Computed values

As measured, CuNd2O4 (I4/mmm) has an ordered moment of 1.3 μB (for Nd, roughly, at 0.4 K, by neutron scattering, on a single crystal). r2SCAN gives CuNd2O4 (I4/mmm) a density of states within about 0.2 eV of the Fermi level of 0.347 states/eV per atom, a spin polarisation near the Fermi level of 76.67 % and a largest spin moment on one atom of 2.585 μB.
PBEsol predicts that GeSb2Te4 (R-3m) (+1.5% biaxial strain in the (10-10) plane) (remark: doubtful) has a density of states within about 0.2 eV of the Fermi level of 0.338 states/eV per atom.
rev-vdW-DF2 predicts that Bi4SeTe5 (Cm) (at 4 GPa) has a density of states within about 0.2 eV of the Fermi level of 0.110 states/eV per atom.
PBEsol predicts that Mo7Rh3 (P3m1) (on the lattice of Ru7Rh3) has a density of states within about 0.2 eV of the Fermi level of 1.042 states/eV per atom.